Formula & Space group & Case & experiment & Method & Remark & Result \\
\hline
HfZrO4 & I41/a & - & - & DFT-PBEsol & - & relative energy E_rel (reference: C2/m structure) -10.14 meV/atom \\
Nb3Sb & Pm-3n & - & volume = 18.19 Å³/atom (diffraction) & DFT-PBE & - & cell volume per atom 19 Å3/atom \\
CsH2SbO4 & P21 & - & - & PBE+D3(BJ) & - & electron effective mass 0.64 m0 \\
Pb2SnNb3O9 & P-3m1 & - & - & DFT-PBE & - & density of states within about 0.4 eV of the Fermi energy 0.362 states/eV per atom \\
Ti & Fm-3m & - & Ti (P63/mmc): bulk modulus = 109.4 GPa (isothermal, piston-cylinder compression) & PET-OMat-S (machine-learned potential) & - & compression modulus 87 GPa \\
CsLaBi2O7 & P4/mmm & constrained to the CsLaNb2O7 lattice & - & DFT-PBEsol & doubtful & density of states within about 0.4 eV of the Fermi energy 0.089 states/eV per atom \\
GaN & - & sheet & - & PBE0@PBE & - & theoretical bandgap energy 4.2 eV \\
Cd2Sb2O7 & C2/m & - & - & DFT-PBEsol & - & hole effective mass m_h* harmonically averaged over directions 1.933 m0 \\
Ga3Al3N5As & Cm & - & - & DFT-PBEsol & - & average distance from the As site to its 4 nearest neighbors 2.298 Å \\
MoSnS2Te2 & P-6m2 & under 3 GPa pressure & - & rev-vdW-DF2 & - & cell volume per atom 22 Å3/atom \\
cubic KCdF3 & Pm-3m & at 12 GPa & - & DFT-PBEsol & doubtful & hole effective mass m_h* harmonically averaged over directions 0.858 m0 \\
CoFe & Cmm2 & +1.5% isotropic strain within the (010) plane & - & DFT-PBEsol & doubtful & elastic strain energy 5.793 meV/atom \\
Ca2AuN & Fm-3m & under 2.5 GPa pressure & - & DFT (r2SCAN) & - & theoretical bandgap energy 0.5 eV \\
CuMn2BiTe4 & Cm & +4.5% isotropic strain within the (010) plane & - & DFT-PBE & - & highest spin magnetic moment among all atomic sites 4.162 μ_B; elastic strain energy 21.36 meV/atom; mean in-plane normal stress in the tension-positive convention 2.310 GPa \\
TiS2 & P-3m1 & +1.5% [11-20] uniaxial strain & - & PBE+D3(BJ) & - & mean carrier speed at the Fermi energy 3.232 10⁵ m/s; elastic strain energy 1.507 meV/atom; axial stress under uniaxial loading (tensile positive) 2.004 GPa \\
Mg2CeCu9 & P63/mmc & -1% biaxial strain in the (11-20) plane & - & DFT (LDA) & - & cell volume per atom 13 Å3/atom \\
ordered HgS0.5Se0.5 & P3m1 & +2% isotropic strain within the (0001) plane & - & DFT-PBE & - & elastic strain energy 5.584 meV/atom; mean in-plane normal stress in the tension-positive convention 1.476 GPa \\
ZrVPt2Si2 & Pmn2_1 & FM state & - & DFT-PBE & - & theoretical bandgap energy 0.0 eV \\
HfMoCN & R3m & constrained to the TiMoCN lattice & - & PW91 & - & density of states within about 0.2 eV of the Fermi energy 0.329 states/eV per atom; mean carrier speed at the Fermi energy 5.999 10⁵ m/s \\
ScYAlN3 & P3m1 & - & - & optB88-vdW & without LO-TO splitting & highest-frequency Γ mode without LO–TO splitting 654 cm-1 \\
t-Se & - & +1% [0001] uniaxial strain & - & PBE+D3(BJ) & - & electron effective mass 0.08 m0 \\
Ba2CaTi3O9 & P-3m1 & - & - & SCAN & doubtful: it includes the strain energy of another functional's geometry & formation energy from the elements -3.5 eV atom⁻¹ \\
FePtNi6 & P4/mmm & shear strain of +1.12% between the [100] and [001] directions & - & DFT (LDA) & - & density of states within about 0.2 eV of the Fermi energy 1.345 states/eV per atom; spin polarization near E_F -53.41 %; highest spin magnetic moment among all atomic sites 2.702 μ_B \\
Ru2PtAgAl & I4mm & +1.5% [110] uniaxial strain & - & WC & doubtful & elastic strain energy 1.499 meV/atom \\